Calculated properties

| crystal | symmetry | case | functional | remark | result | experimental value |
|---|---|---|---|---|---|---|
| Nb2MoPt | P4/mmm | - | r2SCAN | - | cell volume per atom 16.7 Å³/atom | - |
| cubic Na₂TaBr₆ | Fm3̄m | - | SevenNet-l3i5 (machine-learned potential) | - | softest optical mode frequency at q = 0 (negative if unstable) -77.12 1/cm | - |
| tetragonal Hf₃Pd₅ | P4/mmm | - | PET-OMAD-S (machine-learned potential) | - | softest optical mode frequency at q = 0 (negative if unstable) 53.88 1/cm | - |
| triclinic ordered CdGeP₀.₅As₀.₅Bi | P1 | P1 order with 50% unlike pairs | r2SCAN | - | cell volume per atom 28.8 Å³/atom | - |
| tetragonal TiAu₄ | I4/m | - | LDA | - | DOS within ~0.2 eV of E_F 0.721 states/eV per atom | - |
| Co3NiGa2 | P-3m1 | - | PET-OMat-S (machine-learned potential) | - | E_form -0.16 eV atom⁻¹ | - |
| ferberite (iron tungstate) | P2/c | +1.5% biaxial strain in the (001) plane | HSE06 | - | largest atomic spin magnetic moment 3.682 Bohr magnetons | unstrained FeWO4 (P2/c): ordered moment 4.75 μB (for Fe, 30 K, neutron powder diffraction) |
| TaVMo | Imma | - | TM | - | calculated bandgap 0.00 eV | - |
| monoclinic C₄Cl₆Ge₂O₄Ru | P2₁/c | at 2 GPa | rVV10 | - | cell volume per atom 19.2 Å³/atom | C4Cl6Ge2O4Ru (P21/c) at ambient pressure: volume 22.58 Å³/atom (diffraction) |
| distorted-rutile niobium dioxide | I4₁/a | - | MN12-SX | - | calculated minimum direct band gap 1.774 eV | - |
| orthorhombic tungsten trioxide | Pbcn | at 12 GPa | r2SCAN | doubtful: the result may have an error that comes from the set-up or the analysis | electron effective mass 0.47 mₑ | WO3 (P21/c) at ambient pressure: electron mass 0.9 m_e (298 K, approximate value) |
| ScPdNiGa | P63mc | - | r2SCAN | - | DOS within ~0.2 eV of E_F 0.653 states/eV per atom | - |
| cubic CrFe₂Pd | Fm3̄m | - | PBEsol+SOC | not the ground state; doubtful | magnetic moment per atom 0.77 μB/atom | - |
| trigonal diiron silicide | P3̄m1 | spins alternating (11-20) planes | LDA | doubtful: a label or description may not fit the structure that was computed | largest atomic spin magnetic moment 2.332 Bohr magnetons; energy relative to the ferromagnetically initialized state 39.05 meV per Fe atom | - |
| tetragonal SrAg₆Si₂ | P4/mmm | - | r2SCAN | - | E_form -0.15 eV atom⁻¹ | - |
| rammelsbergite (NiAs2) | Pnnm | +2.25% biaxial strain in the (001) plane | r2SCAN | - | DOS within ~0.2 eV of E_F 0.391 states/eV per atom; strain-induced change in total energy 9.635 meV per atom; avg. in-plane stress (+ = tension) 4.337 GPa | - |
| tetragonal Co₃Ga₂ | P4/mmm | - | MACE-MPA-0 (machine-learned potential) | - | isotropic shear modulus μ (Hill approximation) 73.48 GPa; Hill-averaged Young's modulus 194.3 GPa; elastic modulus C11 229.6 GPa; elastic modulus C12 158.1 GPa; elastic modulus C13 157.2 GPa; elastic modulus C33 237.0 GPa | - |
| rhombohedral GdKSe₂ | R3̄m | on the lattice of GdTlSe2 | r2SCAN | - | elastic modulus C44 23.36 GPa; largest atomic spin magnetic moment 6.774 Bohr magnetons; Poisson's ratio (Voigt–Reuss–Hill average) 0.235; longitudinal acoustic velocity (polycrystalline average) 3.792 km/s; transverse wave speed c_T in a polycrystalline solid 2.231 km/s; Debye temperature from elastic wave velocities 237.8 K | - |
| rhombohedral Co₃Ni₂Cu₂ | R3m | - | r2SCAN | - | cell volume per atom 10.9 Å³/atom | - |
| triclinic ordered Mg₀.₂Cd₀.₄Zn₀.₄O | P1 | - | PBEsol | doubtful: it relaxed to a cell whose proportions differ from the given one's by over 8% | hole conductivity effective mass (directional harmonic mean) 0.391 mₑ; isotropic shear modulus μ (Hill approximation) 29.26 GPa; Hill-averaged Young's modulus 81.13 GPa; Poisson's ratio (Voigt–Reuss–Hill average) 0.386; longitudinal acoustic velocity (polycrystalline average) 5.265 km/s | - |
| delafossite CuFeO2 | R-3m | - | PBEsol | doubtful: it relaxed to a cell whose proportions differ from the given one's by over 8% | cell volume per atom 9.7 Å³/atom | volume 11.41 Å³/atom (diffraction) |
| CI3F | Pnma | on the lattice of CBr3F | PBEsol0 | - | calculated bandgap 3.13 eV | - |
| orthorhombic ordered In₀.₅Sc₀.₅N | Pmc2₁ | - | TPSS | - | electron effective mass 0.33 mₑ | - |
| Li3NbS2Se2 | Cmm2 | +0.8% biaxial strain in the (100) plane | PET-OMat-S (machine-learned potential) | - | cell volume per atom 29.9 Å³/atom | - |